{"formula": "ordered MgSe0.5Te0.5", "sg": "No. 31", "xc": "SevenNet-0 (machine-learned potential)", "E_f [eV per atom]": -1.06}
{"formula": "FeSi-type cobalt monosilicide", "xc": "PBE", "cell volume per atom [Å³/atom]": 10.9}
{"formula": "CuCoCrF6", "sg": "No. 102", "xc": "PBE+U", "net spin moment [μB per atom]": 0.00}
{"formula": "CuPt-ordered In0.5Ga0.5P", "xc": "PET-MAD-S 1.6 (machine-learned potential)", "frequency of the lowest Γ-point optical mode (negative values denote imaginary frequencies) [cm⁻¹]": 65.78}
{"formula": "ordered Mg0.75Cd0.25", "sg": "No. 221", "xc": "PBEsol", "DOS within ~0.2 eV of EF [states/eV per atom]": 0.416, "average vF [10⁵ m/s]": 10.59, "Voigt–Reuss–Hill shear modulus [GPa]": 17.08, "Young's modulus E in the Hill approximation [GPa]": 45.27, "C11 [GPa]": 57.53, "C12 [GPa]": 36.00}
{"formula": "PbZnTe2", "sg": "No. 166", "case": "at 4 GPa", "xc": "r2SCAN", "DOS within ~0.2 eV of EF [states/eV per atom]": 0.141, "average vF [10⁵ m/s]": 6.424}
{"formula": "ordered Si1.5Ge0.5C", "sg": "No. 8", "xc": "MACE-MPA-0 (machine-learned potential)", "remark": "doubtful: it relaxed to a cell whose proportions differ from the given one's by over 8%", "cell volume per atom [Å³/atom]": 13.3}
{"formula": "cubic lead titanate", "experimental value": "C11 = 234 GPa (cubic paraelectric, 783 K), C44 = 62 GPa (cubic paraelectric, 783 K); PbTiO3 (P4mm): Young's modulus = 81 GPa (298 K)", "xc": "PBEsol", "Voigt–Reuss–Hill shear modulus [GPa]": 98.77, "Young's modulus E in the Hill approximation [GPa]": 252.6, "C11 [GPa]": 318.1, "C12 [GPa]": 125.9, "C44 [GPa]": 100.6}
{"formula": "zinc oxide", "case": "+3% uniaxial strain along [0001]", "experimental value": "unstrained ZnO (P63mc): band gap = 3.37 eV (powder, 10 K, photoluminescence)", "xc": "PBEsol+D3(BJ)", "calculated smallest valence-to-conduction band gap at the same k-point [eV]": 0.644}
{"formula": "germanium monosulfide", "case": "two-dimensional (2D) nanosheet, -3% biaxial strain in its plane", "xc": "PBEsol", "electron affinity [eV]": 3.58}
{"formula": "PbCo2ZrO6", "sg": "No. 123", "case": "on the lattice of BaCo2ZrO6", "xc": "PBEsol", "mean nearest-neighbor separation [Å]": 2.006, "average nearest-neighbor distance at the 20-coordinate Pb site [Å]": 2.990}
{"formula": "MgMnFe4O8", "sg": "No. 216", "xc": "PBE+U", "E_f [eV per atom]": -1.98}
{"formula": "ordered Hf0.25Ti0.75O2", "sg": "No. 12", "xc": "GW (G₀W₀@PBEsol)", "calculated smallest valence-to-conduction band gap at the same k-point [eV]": 3.363}
{"formula": "MnFePtNi5", "sg": "No. 74", "xc": "PET-OMat-S (machine-learned potential)", "bulk modulus B [GPa]": 179}
{"formula": "Ga6SeS5", "sg": "Cm", "xc": "PBE+D3(BJ)", "shortest Ga–neighbor distance in the first coordination shell [Å]": 2.349, "longest Ga–X distance (X = first-shell neighbor) [Å]": 2.466}
{"formula": "CaAl2ZrO6", "sg": "No. 155", "xc": "SevenNet-0 (machine-learned potential)", "cell volume per atom [Å³/atom]": 10.1}
{"formula": "Sr2TiNbO6", "sg": "No. 123", "case": "-0.8% uniaxial strain along [001]", "xc": "PBEsol", "cell volume per atom [Å³/atom]": 12.4}
{"formula": "Cr6RuIrN2", "sg": "No. 123", "xc": "MACE-MPA-0 (machine-learned potential)", "E_f [eV per atom]": -0.26}
{"formula": "HfSSe", "sg": "No. 6", "case": "-1.5% biaxial strain in the (001) plane, other dimensions held", "xc": "PBE+D3(BJ)", "strain energy [meV per atom]": 5.451, "average in-plane stress (σxx + σyy)/2 (tensile > 0) [GPa]": -2.515}
{"formula": "Fe2PBi", "sg": "P-6m2", "case": "at 2.5 GPa", "xc": "PBEsol", "DOS within ~0.2 eV of EF [states/eV per atom]": 1.167, "average vF [10⁵ m/s]": 2.049, "degree of spin polarisation around EF [%]": -66.48, "largest local spin magnetic moment μ_spin [μ_B]": 1.074}
{"formula": "WMoTe4", "sg": "C2/m", "xc": "rev-vdW-DF2", "shortest W–neighbor distance in the first coordination shell [Å]": 2.733, "longest W–X distance (X = first-shell neighbor) [Å]": 2.737}
{"formula": "B6NP2As3", "sg": "P3m1", "xc": "MACE-MPA-0 (machine-learned potential)", "frequency of the lowest Γ-point optical mode (negative values denote imaginary frequencies) [cm⁻¹]": -220.2}
{"formula": "phoenicochroite (CrPb2O5)", "xc": "HSE06", "calculated smallest valence-to-conduction band gap at the same k-point [eV]": 3.012}
{"formula": "tungsten disulfide", "case": "two-dimensional (2D) nanosheet, -0.5% biaxial strain in its plane", "xc": "PBEsol", "ionization potential (IP) [eV]": 5.68}
{"formula": "ZrRuN2", "sg": "No. 187", "case": "on the lattice of ZrTiN2", "xc": "PBE", "ρλ along the c-axis [10⁻¹⁶ Ω m²]": 39.58}
{"formula": "Mg7V", "sg": "I4/mmm", "case": "+2.4% biaxial strain in the (110) plane, other dimensions held", "xc": "LAK", "DOS within ~0.4 eV of EF [states/eV per atom]": 0.454, "largest local spin magnetic moment μ_spin [μ_B]": 2.815}
{"formula": "LiScO2", "sg": "R-3m", "xc": "PBEsol", "bulk modulus B [GPa]": 115}
{"formula": "cubic perovskite SrNbO3", "sg": "Pm-3m", "experimental value": "SrNbO3 (Pnma): volume = 13.07 Å³/atom (diffraction)", "xc": "PBEsol", "cell volume per atom [Å³/atom]": 13.0}
{"formula": "AgGaSSe", "sg": "No. 156", "xc": "PBE+D3(BJ)", "ρ_calc [g/cm³]": 5.090, "mean nearest-neighbor separation [Å]": 2.448, "cell parameter a [Å]": 3.958, "c-axis lattice parameter [Å]": 13.88, "average nearest-neighbor distance at the 4-coordinate Ag site [Å]": 2.439}
{"formula": "BiNbS2Se2", "case": "two-dimensional (2D) nanosheet, +4.5% biaxial strain in its plane", "xc": "revPBE", "strain energy [meV per atom]": 27.62, "average in-plane stress (tensile positive) [N/m]": 2.012}
{"formula": "lithium niobite (LiNbO2)", "xc": "HSE06@PBE", "calculated smallest valence-to-conduction band gap at the same k-point [eV]": 2.412}
{"formula": "CdZn2Te3", "sg": "No. 156", "case": "+2% uniaxial strain along [1-100]", "xc": "r2SCAN", "remark": "without LO-TO splitting", "ω_max(Γ) [cm⁻¹]": 184}